First-principles data

| crystal | symmetry | system | method | remark | calculated smallest direct gap [eV] | measured |
|---|---|---|---|---|---|---|
| cubic double perovskite GaO₆Sr₂Ta | - | (110) plane strained biaxially by +3%, remaining dimensions unchanged | HSE06@PBE | - | 5.627 | - |
| Sn2SSe | - | sheet | PBE | - | 1.093 | - |
| tetragonal BaC₂ | I4/mmm, #139 | using the SrC₂ cell parameters | GW (G0W0 from PBE) | - | 3.479 | - |
| monoclinic AlGaMg₂O₈Sc₂ | Pm, #6 | - | HSE06 | - | 5.455 | - |
| trigonal ordered InSe₀.₅S₀.₅ | P-3m1, #164 | - | PBE+D3 | - | 0.516 | - |
| HfSiO4 | P-4m2 | at 20 GPa | HSE06 | - | 4.185 | - |
| BiSbSeTe2 | - | sheet, +4% biaxial strain in its plane | rSCAN | - | 1.039 | - |
| ZnGeN2 | Ima2 | - | r2SCAN+SOC | doubtful: the gap is so narrow that the bands may be crossed or inverted | 0.244 | ZnGeN2 (Pna21): band gap = 3.2 eV (powder, diffuse reflectance at room temperature) |
| rhombohedral BiLi₂NbO₆ | R-3, #148 | (0001) in-plane biaxial strain of +1.5% | HSE06@PBE | - | 2.860 | - |
| InCl | - | sheet, on the lattice of InBr | HSE06@PBE | - | 3.663 | - |
| trigonal CdGe₂HfO₅ | P3m1, #156 | - | HSE06@PBE | - | 1.543 | - |
| SnSSe | Cc | - | LDA (VWN) | - | 0.931 | - |
| ZrS2 | - | sheet, +1.5% biaxial strain in its plane | PBE | - | 1.124 | - |
| Cl₃In | - | 2D sheet, using the InBr₃ cell parameters | r²SCAN | - | 4.183 | - |
| zinc-blende InN | - | - | HSE06 | - | 0.392 | band gap = 0.61 eV (zincblende, direct) |
| hexagonal ordered Sn₀.₅Si₀.₅C | P-6m2, #187 | - | HSE06 | - | 1.379 | - |
| hexagonal La₂SSe₂ | P-6m2, #187 | - | GW (G0W0 from PBE) | - | 2.467 | - |
| monoclinic GeN₄SiZn₂ | Pc, #7 | - | PBEsol | - | 2.736 | - |
| tetragonal Ga₅InN₈Sc₂ | P-42m, #111 | uniaxially strained by +2% along [001] | PBE0+D3(BJ) | - | 3.883 | - |
| GaN | - | under +3.6% shear between [0001] and [11-20] | HSE06@PBE | - | 2.827 | unstrained GaN (P63mc): band gap = 3.5 eV (bulk) |
| orthorhombic Si₅Sn | Imm2, #44 | - | HSE06@PBE | - | 1.138 | - |
| GeSnSe4 | - | sheet | PBEsol | - | 0.373 | - |
| LaTaO4 | P-4m2 | - | HSEsol | - | 4.065 | - |
| orthorhombic Hf₂S₈SiZr | Pmm2, #25 | at 4.5 GPa | LDA | - | 0.339 | - |